Simulation summary

[DFT-HSE06] ordered FrBr₀.₄I₀.₆ [C2/m]: calculated direct gap Eg,dir = 4.473 eV
[DFT-PBEsol] GdAu₂Si₂ [I4/mmm]: V/N = 18 Å^3/atom; vs experiment: volume = 18.30 Å³/atom (diffraction)
[PBEsol+D3(BJ)] (101̄0)-oriented UPdSn surface [P6₃/mmc], 4.3 Å film (remark: doubtful: it includes the strain energy of another functional's geometry): E_surf = 2.1 J m⁻²
[vdW-DF3-opt1] HfZr₅TiN₇ [Cm]: DOS near EF (about ±0.4 eV) = 0.349 states/eV per atom
[MACE-MPA-0 (machine-learned potential)] CuCdBi [F4̄3m]: Hill shear modulus = 17.41 GPa, VRH Young's modulus = 47.21 GPa, C11 = 85.37 GPa, C12 = 39.26 GPa, C44 = 14.40 GPa, isotropic Poisson ratio (VRH) = 0.356
[r²SCAN+SOC] YGaAl₂ [P4/mmm]: DOS near EF (about ±0.4 eV) = 0.317 states/eV per atom
[r²SCAN+D3(BJ)-ATM+SOC] CuAl2-type AgIn₂, substitutional Zr on the In site (Zr_In), 1 in 16 (remark: doubtful: it includes the strain energy of another functional's geometry): substitution energy = 0.0 eV
[DFT-PBEsol] Ag₃SiTe₄ [I4̄2m], substitutional As on the Si site (As_Si), 1 in 5: substitution energy = 0.6 eV
[DFT-HSE06] InGaAl3N5 [Imm2]: cell parameter a = 3.189 angstrom, length of lattice vector b = 3.189 angstrom, cell parameter along the c axis = 22.59 angstrom
[r²SCAN+D3(BJ)-ATM] (100)-oriented SrGaAlSe₄ surface [P4/nbm], 7.7 Å film: calculated band gap Eg = 2.9 eV
[DFT-r2SCAN] MgBiO₃ [R3], substitutional Li on the Mg site (Li_Mg) (site 1 of 2), 1 in 8: total spin magnetic moment of the cell = 1 Bohr magnetons, maximum atom-resolved spin moment = 0.080 Bohr magnetons
[DFT-PBEsol] tetragonal BaWO₄, substitutional Ti on the Ba site (Ti_Ba), 1 in 4: substitution energy = 4.5 eV
[DFT-HSE06] ordered In₀.₈Ga₀.₂As [Cm], neutral In-on-As antisite defect (In_As) (site 3 of 5), 30-atom cell, from the pure elements (remark: doubtful: it includes the strain energy of another functional's geometry): E_form = 2.9 eV
[DFT-r2SCAN] (112̄0)-oriented Ga₄NP₂As surface [P3m1], 7.4 Å film: calculated direct gap Eg,dir = 1.449 eV
[HSEsol] (001)-oriented Au₃O₄ surface [P2₁/c], 8.1 Å film: DOS near EF (about ±0.2 eV) = 0.405 states/eV per atom
[DFT-PBEsol] (001)-oriented ordered Cs₀.₂Rb₀.₈Br surface [Immm], 12.2 Å film: E_surf = 0.2 J m⁻²
[DFT-HSE06] In₂AlN₃ [P6₃mc], neutral vacant N site (Va_N) (next to 3 Al and 1 In), 48-atom cell: calculated largest gap near EF = 1.582 eV, calculated gap between the highest occupied and lowest unoccupied levels = 0.000 eV
[MACE-MPA-0 (machine-learned potential)] HfPd4Zn5 [P4/mmm]: E_f = -0.5 eV atom⁻¹
[rVV10] TiTe [P4/nmm], neutral Te vacancy, 32-atom cell: DOS near EF (about ±0.4 eV) = 0.837 states/eV per atom
[optPBE-vdW] ordered Ga₁.₅Al₁.₅N₂P [P3m1], substitutional As on the N site (As_N) (site 3 of 4), 1 in 12: DOS near EF (about ±0.4 eV) = 0.043 states/eV per atom
[DFT-HSE06] (001)-oriented RhAsS surface [P2₁3], 8.6 Å film: calculated direct gap Eg,dir = 0.835 eV
[DFT-PBEsol] Cd₂Zn₃HgS₅Te [P1]: CBM effective mass = 0.11 m0
[r²SCAN+rVV10+SOC] MgPb₂SSe₂ [P3m1] (remark: doubtful: it includes the strain energy of another functional's geometry): E_f = -0.9 eV atom⁻¹
[DFT-PBEsol] Ag8PdZnAl2 [P4mm], middle pair (remark: doubtful): pair interaction energy (negative = attractive) = -0.146 eV